Simulation summary

formula & symmetry & case & functional & remark & result & measured \\
\hline
stishovite (SiO2) & P4_2/mnm & P-on-O substitution, 1 in 16 & LDA & doubtful & calculated widest band gap in the vicinity of the Fermi level 1.695 eV & undoped SiO2 (P42/mnm): optical gap = 8.75 eV (single crystal, 290 K, optical absorption threshold) \\
BiSb3Se6 & Cm & - & LDA & - & calculated widest band gap in the vicinity of the Fermi level 0.250 eV; calculated gap between the highest occupied and lowest unoccupied levels 0.250 eV & - \\
Cd2Zn2S3Se & P3m1 & neutral Se vacancy, 32-atom cell & LDA & - & calculated widest band gap in the vicinity of the Fermi level 1.364 eV; calculated gap between the highest occupied and lowest unoccupied levels 1.364 eV & - \\
Cu2GaAlO4 & C2/m & neutral Cu vacancy, under +2.4% of biaxial strain in the (10-10) plane, 32-atom cell & HSE03 & - & calculated widest band gap in the vicinity of the Fermi level 1.805 eV; calculated gap between the highest occupied and lowest unoccupied levels 0.000 eV; total spin magnetic moment of the cell 1 μB; largest local spin magnetic moment μ_spin 0.319 μB & undoped CuAl0.5Ga0.5O2 (alloy, R-3m): band gap = 2.84 eV (optical absorption) \\